Computed values

DFT-PBE predicts that cubic HfNi$_5$ (F$\bar{4}$3m, #216) (uniaxial strain ∥ [110]: +1.5%) has a mean density of states in a window of roughly ±0.2 eV centred on E$_F$ of 1.141 states/eV per atom, a ΔE vs. the undeformed cell of 1.955 meV atom⁻¹ and a uniaxial stress (+ tensile, − compressive) of 3.353 GPa.
PW91 gives hexagonal CaMnO$_3$ (P6$_3$/mmc, #194) (remark: not the ground state; doubtful: it includes the strain energy of another functional's geometry) a heat of formation of -2.4 eV per atom. When CaMnO3 (Pnma) is measured, the formation enthalpy is -1238 kJ/mol (powder).
DFT-PBE gives tetragonal NbNO (I4$_1$md, #109) (external pressure of 16 GPa) (remark: without LO-TO splitting) a maximum zone-center phonon frequency (no LO-TO splitting) of 794 1/cm.
PBE+D3(BJ) predicts that wurtzite MgTe (remark: without LO-TO splitting) has a maximum zone-center phonon frequency (no LO-TO splitting) of 269 1/cm.
DFT-r2SCAN gives cubic Ge$_2$HfTiO$_6$ (Fm$\bar{3}$m, #225) (remark: doubtful) a harmonic mean of the directional hole effective masses of 1.530 mₑ.
DFT-HSE06 predicts that AgSbO3 (Fd-3m) has a calculated minimum direct energy gap of 1.701 eV. When AgSbO3 (Fd-3m) is measured, the band gap is 2.3 eV (powder, spectroscopic ellipsometry).
DFT-PBEsol gives tetragonal CuGaI$_4$ (I$\bar{4}$, #82) ((001) plane strained biaxially by +2.25%) a cell parameter a of 6.264 Å, a unit-cell parameter c of 11.12 Å, a density ρ of 4.877 g/cm^3, an average nearest-neighbour interatomic distance of 2.574 Å, a shortest center-to-vertex distance in the Cu coordination polyhedron of 2.573 Å and a maximum first-shell Cu–neighbour separation r$_{max}$ of 2.573 Å. In the lab, unstrained CuGaI4 (I-4) shows a = 6.123, c = 11.497 Å (diffraction).
DFT-PBEsol predicts that monoclinic Pt$_3$Pd$_5$Si$_8$ (Pm, #6) (applied [001]–[010] shear of +1.2%) has a mean density of states in a window of roughly ±0.4 eV centred on E$_F$ of 0.253 states/eV per atom, a ΔE vs. the undeformed cell of 0.575 meV atom⁻¹ and a shear stress τ of 1.054 GPa.
DFT-PBE predicts that orthorhombic Pb$_2$ZrTiO$_6$ (Pmm2, #25) (remark: doubtful) has an electron band mass of 0.33 mₑ.
rev-vdW-DF2 predicts that hexagonal NbReS$_2$Se$_2$ (P$\bar{6}$m2, #187) has a heat of formation of -0.6 eV per atom.
DFT (LDA) gives monoclinic BaSb$_2$ (P2$_1$/m, #11) ((001) plane strained biaxially by -1.5%) a volume per atom of 33 Å³ per atom.
DFT-PBE predicts that monoclinic TaTiGeSi$_3$ (C2, #5) has a mean density of states in a window of roughly ±0.2 eV centred on E$_F$ of 0.274 states/eV per atom.
PET-OMat-S (machine-learned potential) predicts that Si4Ge3C (P-43m) (+2% biaxial strain in the (111) plane) has a volume per atom of 19 Å³ per atom.
revPBE gives rhombohedral ordered FeSn$_{0.25}$Si$_{0.75}$ (R3, #146) (remark: doubtful: it includes the strain energy of another functional's geometry) a heat of formation of -0.1 eV per atom.
DFT-r2SCAN predicts that monoclinic TaNb$_2$CN$_2$ (Cm, #8) has a mean density of states in a window of roughly ±0.2 eV centred on E$_F$ of 0.451 states/eV per atom.
PBE0@PBE predicts that trigonal ordered Ge$_{0.25}$Si$_{0.75}$O$_2$ (P312, #149) has a calculated minimum direct energy gap of 7.471 eV.
GFN1-xTB (tight binding) predicts that trigonal In$_2$GaAlN$_4$ (P3m1, #156) (uniaxial strain ∥ [0001]: +2.4%) has a ΔE vs. the undeformed cell of 3.535 meV atom⁻¹ and a uniaxial stress (+ tensile, − compressive) of 3.192 GPa.
DFT-PBE gives orthorhombic ZrSnHf$_2$Si$_4$O$_{16}$ (Immm, #71) ((001) plane strained biaxially by -1.2%) a volume per atom of 10 Å³ per atom.
PET-OMat-S (machine-learned potential) gives trigonal GePbCSn (P3m1, #156) (remark: without LO-TO splitting) a maximum zone-center phonon frequency (no LO-TO splitting) of 535 1/cm.
r²SCAN+D3(BJ) predicts that tetragonal LiOH (P4/nmm, #129) (ε = -2.4% along [110], all other strain components zero) has a ΔE vs. the undeformed cell of 1.396 meV atom⁻¹ and a uniaxial stress (+ tensile, − compressive) of -2.253 GPa.
DFT-PBEsol gives La2O2Se (P-3m1) (+2% uniaxial strain along [0001]) an average strain perpendicular to the loading direction of -0.550 %.
PET-OMat-S (machine-learned potential) predicts that trigonal Ni$_5$CuSn$_6$ (P$\bar{3}$m1, #164) has a C$_{44}$ of 61.39 GPa, a Hill-averaged Poisson ratio of 0.340, a speed of sound (longitudinal, polycrystalline) of 4.334 km s⁻¹, a transverse elastic wave velocity in the polycrystal of 2.136 km s⁻¹ and an elastic Debye temperature θ$_D$ of 273.9 K.
MACE-MPA-0 (machine-learned potential) predicts that Rh2Pt (R32) (remark: without LO-TO splitting) has a maximum zone-center phonon frequency (no LO-TO splitting) of 195 1/cm.
AM05 gives CuAl2-type CrSb$_2$ (moments aligned ferromagnetically) (remark: doubtful: it includes the strain energy of another functional's geometry) a heat of formation of 0.1 eV per atom.